Sr2PbO4-type cadmium stannate(110) surface, film thickness 9.7 Å / DFT-HSE06 / surface energy γ: 1.11 J/m^2
Sr₂Ga₃(100) surface (Fdd2), film thickness 15.6 Å / DFT-r2SCAN / workfunction: 2.49 eV
InGa₄P₂As₃ (I4̄m2) / PET-OMat-S (machine-learned potential) / mean atomic volume: 23.7 Å3/atom
Ga2B3N5 (Cm), neutral Ga vacancy (site 2 of 2), 30-atom cell / GW (G0W0 from r2SCAN) / calculated maximum gap around the Fermi energy: 2.181 eV / calculated energy gap between occupied and unoccupied states: 0.855 eV
CoAl (P213) / DFT-PBEsol / B0: 179 GPa [experiment: CoAl (Pm-3m): bulk modulus = 162 GPa]
Hf₅S₆Se₄ (C2/m), two-dimensional (2D) nanosheet, number of layers: 2 / rVV10 / ionisation energy: 6.03 eV
Na₃PoF (Pm3̄m), neutral fluorine-site vacancy (V_F), 40 atoms per supercell, pure elements as reference / optB86b-vdW (remark: doubtful: it includes the strain energy of another functional's geometry) / formation energy: 6.17 eV
indium bismuthide (P4/nmm), substitutional platinum on the indium site (Pt_In), site fraction 1/16 / DFT-HSE06 / density of states N(E) averaged over approximately EF ± 0.4 eV: 0.345 states/eV per atom
ScHfZrZn3 (I4/mmm) / DFT-HSE06 / mean atomic volume: 18.4 Å3/atom
BaPtZn(112̄0) surface (P6₃/mmc), film thickness 6.6 Å / PET-OMat-S (machine-learned potential) / surface energy γ: 0.59 J/m^2
chalcopyrite AgInS2 (I-42d), Au substituting for In, 1 in 8 / DFT-r2SCAN (remark: doubtful) / mean distance between the dopant and its 4 nearest neighbours: 2.445 Å
Ti4VC2N3 (R3m), As substituting for N (site 3 of 3), 1 in 12 / DFT (LDA) / density of states N(E) averaged over approximately EF ± 0.4 eV: 0.379 states/eV per atom
La4Y4Sc (I4/mmm) / DFT-PBEsol / lowest zone-center optical phonon frequency (negative if imaginary): 58.26 1/cm
ThSiSe (I4/mmm) / DFT-r2SCAN / cell parameter a: 4.004 Å / lattice constant c: 17.73 Å
Al₄P₃As (I4̄2m), substitutional titanium on the aluminum site (Ti_Al), site fraction 1/16 / DFT-r2SCAN / cell parameter a: 5.536 Å / lattice constant c: 11.07 Å / mean distance between the dopant and its 4 nearest neighbours: 2.451 Å / relative change in volume per atom: 0.735 %
chalcopyrite copper aluminum disulfide, substitutional iron on the copper site (Fe_Cu), site fraction 1/8 / DFT-PBEsol / ΔE_sub: 1.20 eV
Ti3NbCo8 (Cm), neutral Ti vacancy (next to 12 Co, 3 Nb and 1 Ti), 36-atom cell, from the pure elements / DFT-HSE06 (remark: doubtful: it includes the strain energy of another functional's geometry) / formation energy: 2.58 eV
TaWSi₄ (C2/m), substitutional germanium on the silicon site (Ge_Si) (next to 5 Si, 4 Ta and 1 W), site fraction 1/24 / r2SCAN+SOC / density of states N(E) averaged over approximately EF ± 0.4 eV: 0.232 states/eV per atom
WMoS3Se, As substituting for S (site 2 of 3) in a sheet, 5.56% As / DFT-r2SCAN / thickness t measured between outermost atomic centres: 3.492 Å / mean distance between the dopant and its 3 nearest neighbours: 2.566 Å / relative variation of the area per atom: 0.332 %
Ni₃Al₂ (Fdd2) / SOGGA / calculated electronic band gap: 0.00 eV
Ag2SiTe3 (Cmc21) / SevenNet-0 (machine-learned potential) / mean atomic volume: 31.3 Å3/atom
ScAgH₄Cr₂O₁₀ (P1̄) / DFT-HSE06 / calculated maximum gap around the Fermi energy: 3.382 eV / calculated energy gap between occupied and unoccupied states: 3.382 eV
Ti₆WAl₅(010) surface (Cmmm), film thickness 12.3 Å / DFT-PBEsol / density of states N(E) averaged over approximately EF ± 0.2 eV: 1.058 states/eV per atom
AgCuZnSnSe₄ (I4̄), substitutional germanium on the tin site (Ge_Sn), site fraction 1/4 / rev-vdW-DF2 / calculated maximum gap around the Fermi energy: 0.316 eV / calculated energy gap between occupied and unoccupied states: 0.053 eV [experiment: AgCuZnSnSe4 (alloy, I-4): band gap = 1.12 eV (film)]
LaZrGe (P4/nmm), neutral antisite zirconium on the lanthanum sublattice (Zr_La), simulation box of 24 atoms / DFT (LDA) / density of states N(E) averaged over approximately EF ± 0.4 eV: 1.185 states/eV per atom
LaMnFeSi₂(100) surface (I4̄m2), film thickness 7.9 Å / HSEsol (remark: doubtful: it includes the strain energy of another functional's geometry) / surface energy γ: 1.91 J/m^2
GdFeO3-type lanthanum titanium trioxide, substitutional fluorine on the oxygen site (F_O) (5-fold site), 8.33% F doping / DFT (LDA) / density of states N(E) averaged over approximately EF ± 0.4 eV: 0.521 states/eV per atom
Cd₃ZnTe₄(110) surface (Pmc2₁), film thickness 8.6 Å / DFT-PBEsol / surface energy γ: 0.36 J/m^2
Pd₂In(010) surface (Pnma), film thickness 4.2 Å / DFT-HSE06 (remark: doubtful: it includes the strain energy of another functional's geometry) / surface energy γ: 1.24 J/m^2
PtAg₈ (I4/mmm) / r2SCAN+SOC / density of states N(E) averaged over approximately EF ± 0.2 eV: 0.248 states/eV per atom
MgHg₂Zn₂S₅ (R3m), neutral antisite magnesium on the zinc sublattice (Mg_Zn) (site 2 of 2), 30 atoms per supercell, pure elements as reference / r2SCAN+D3(BJ) / formation energy: -1.46 eV
Ti₂Pd₂InBi (I4̄2d) / MS1 (remark: doubtful: it includes the strain energy of another functional's geometry) / ΔHf: -0.52 eV per atom